DFT results

DFT (LDA) gives half-Heusler TaCoSn in F-43m a formation energy of -0.40 eV/atom.
DFT-PBEsol predicts that the Y-Ni-Rh compound YNiRh in P-6m2 has a formation energy of -0.49 eV/atom.
SOGGA11 gives the Fe-Pt compound FePt5 in Cmmm a formation energy of -0.19 eV/atom.
mBEEF gives CsVOCl4 in C2 a formation energy of -1.84 eV/atom.
DFT-HSE06 gives Heusler TiPd2Sn in Fm-3m (remark: doubtful: it includes the strain energy of another functional's geometry) a formation energy of -0.77 eV/atom.
BLYP gives the cesium yttrium selenide CsYSe2 in P-3m1 a formation energy of -1.94 eV/atom.
DFT-r2SCAN gives the Zr-Ta-Ru compound ZrTaRu2 in P4/mmm a formation energy of -0.53 eV/atom.
WC gives the Li-Y-Lu-Bi compound Li6YLuBi4 in C2/m (remark: doubtful: it includes the strain energy of another functional's geometry) a formation energy of -0.69 eV/atom.
vdW-DF3-opt2 gives the Sc-Zr-W compound ScZrW4 in F-43m a formation energy of -0.06 eV/atom.
DFT-HSE06 gives the Mo-Pt compound Mo5Pt in Cmmm a formation energy of 0.07 eV/atom.
PBEsol+D3(BJ) predicts that CaLa2Zn in P4/mmm (remark: doubtful: it relaxed to a cell whose proportions differ from the given one's by over 8%) has a formation energy of -0.07 eV/atom.
In experiments on Cu2Sb (P4/nmm), the formation enthalpy is -12.6 kJ/mol (298 K). DFT-r2SCAN predicts that Cu2Sb in P4/nmm has a formation energy of 0.03 eV/atom.
DFT-HSE06 gives the hafnium niobium nitride Hf2NbN2 in R3m (remark: doubtful: it includes the strain energy of another functional's geometry) a formation energy of -1.18 eV/atom.
DFT-r2SCAN predicts that LiCo2IO6 in R3 has a formation energy of -1.02 eV/atom.
DFT-r2SCAN predicts that K2ZrClI3Br2 in Cm has a formation energy of -1.79 eV/atom.
DFT-HSE06 gives Ba3GeO5 in P-43m a formation energy of -2.51 eV/atom.
DFT-PBEsol gives Sr2ZnSi in Amm2 a formation energy of -0.32 eV/atom.
As measured, VB2 (P6/mmm) has a formation enthalpy of -212 kJ/mol, or -0.733 eV per atom (at 298 K, by solute-solvent drop calorimetry). rSCAN predicts that the vanadium boride VB2 in R-3m (remark: doubtful: it includes the strain energy of another functional's geometry) has a formation energy of -0.68 eV/atom.
SOGGA gives the zirconium titanium ruthenium nitride ZrTi2RuN4 in R3m (remark: doubtful: it includes the strain energy of another functional's geometry) a formation energy of -1.32 eV/atom.
DFT (LDA) gives the magnesium cadmium zinc sulfide MgCdZnS3 in R3m (remark: doubtful: it includes the strain energy of another functional's geometry) a formation energy of -0.99 eV/atom.
DFT (LDA) gives the Mo-Ga-Al compound MoGa2Al in I4/mmm a formation energy of -0.16 eV/atom.
MACE-MPA-0 (machine-learned potential) gives CuGaAl in I4mm a formation energy of -0.05 eV/atom.
PET-OMat-S (machine-learned potential) predicts that K2NaI2Br in Immm has a formation energy of -1.60 eV/atom.
PET-OMat-S (machine-learned potential) predicts that the indium gallium aluminum phosphide In3GaAlP5 in Cm has a formation energy of -0.34 eV/atom.